DFT results

| Crystal | Symmetry | Case | expt. | Theory | Remark | Result |
|---|---|---|---|---|---|---|
| SbScSe2Te | - | ultrathin sheet, 0°-stacked bilayer with Te directly above non-interfacial Se | - | PBE+D3(BJ) | doubtful | work function φ 3.81 eV |
| AsIn2N | No. 115 | - | - | optB88-vdW | - | mean density of states in a window of roughly ±0.4 eV centred on EF 0.230 states/eV per atom |
| In2AlGaAsSb3 | Pm | 2 + 2 superlattice | - | MACE-MPA-0+D3(BJ) (machine-learned potential) | - | Hill-averaged shear modulus GH 21.07 GPa; Young's modulus E in the Hill approximation 55.67 GPa; Poisson's ratio νH in the Hill approximation 0.321; empirical Vickers hardness estimate 3.181 GPa; longitudinal sound velocity vl (polycrystalline) 3.887 km/s; shear sound speed (polycrystalline) 1.994 km/s |
| AgAuMg2Zn2 | No. 187 | - | - | PBE | - | mean density of states in a window of roughly ±0.4 eV centred on EF 0.278 states/eV per atom |
| Pb2HfZrO6 | P4mm | 2 + 2 superlattice | - | PBEsol | - | formation enthalpy -2.61 eV per atom |
| SeTe2Y2 | - | ultrathin sheet, double layer, interlayer rotation 180°, Te–Te eclipsed across the interface | - | PBE+D3(BJ) | - | CBM depth below vacuum 5.02 eV |
| YAuGe | P63mc | - | volume 20.52 Å³/atom (diffraction) | PBE | - | average volume per atom 21.2 Å³/atom |
| SSeW | - | ultrathin sheet, bilayer, 0° twist, S at the hollow site | - | LDA | doubtful | CBM depth below vacuum 3.55 eV |
| half-Heusler BiLuPt | - | - | - | LDA | - | mean density of states in a window of roughly ±0.4 eV centred on EF 0.112 states/eV per atom |
| NbO4Y | No. 119 | - | NbO4Y (C2/c): volume 12.36 Å³/atom (diffraction) | SevenNet-0 (machine-learned potential) | - | average volume per atom 15.3 Å³/atom |
| Fe2Co3Pt3 | P-4m2 | - | - | SevenNet-l3i5 (machine-learned potential) | - | average volume per atom 12.9 Å³/atom |
| B2S2Te | - | ultrathin sheet, bilayer, one layer rotated by 180°, S directly above B | - | LDA | - | mean density of states in a window of roughly ±0.2 eV centred on EF 0.319 states/eV per atom |
| CuI | - | ultrathin sheet, 2L, θ = 180°, I-over-hollow registry | - | PBE+D3(BJ) | - | a-axis length 4.082 angstrom; nearest-neighbor distance averaged over all atoms 2.594 angstrom; vertical distance between the top and bottom atoms 10.94 angstrom; spacing d between monolayer centers in the bilayer 7.082 angstrom |
| InGaP2 | Pmc21 | 1 + 1 superlattice | - | MACE-MPA-0 (machine-learned potential) | - | average volume per atom 23.7 Å³/atom |
| FeI2 | - | ultrathin sheet | - | rev-vdW-DF2 | - | net spin moment 1.33 μ_B/atom |
| NiCuAl | P3m1 | - | - | r²SCAN | doubtful: it includes the strain energy of another functional's geometry | formation enthalpy -0.14 eV per atom |
| Mg2S2SeTeZn2 | No. 6 | 1/1 superlattice | - | PBE | - | mean interatomic distance between zinc and its 4 nearest neighbouring atoms 2.497 angstrom; mean interatomic distance between magnesium and its 4 nearest neighbouring atoms 2.568 angstrom |
| HfO4Ti | No. 119 | 1/1 superlattice | HfO4Ti (orthorhombic, Pbcn): optical gap 3.42 eV (film, annealed, indirect allowed transition, XPS Hf:Ti 0.38:0.62, optical absorption) | HSEsol | - | calculated Eg 3.74 eV |
| AlCaIn | No. 74 | 1/1 superlattice | - | r²SCAN+rVV10 | doubtful: it includes the strain energy of another functional's geometry | formation enthalpy -0.40 eV per atom |
| As2Ca2OSr2 | No. 35 | 2/2 superlattice | - | PBEsol | - | calculated Eg 1.11 eV |
| Sb2SeTe2 | - | ultrathin sheet | - | HSE06 | doubtful | CBM depth below vacuum 3.96 eV |
| A15 IrNb3 | - | - | - | LDA | - | mean density of states in a window of roughly ±0.4 eV centred on EF 0.744 states/eV per atom |
| MoSeTe | - | sheet, two layers, turned 180°, Te over Mo | - | HSE06 | doubtful | VBM depth below vacuum 5.92 eV |
| Al2SeTe | - | ultrathin sheet, 2L, parallel, top-layer Se over bottom-layer Te | - | HSE06@PBE | - | calculated smallest direct gap 2.467 eV |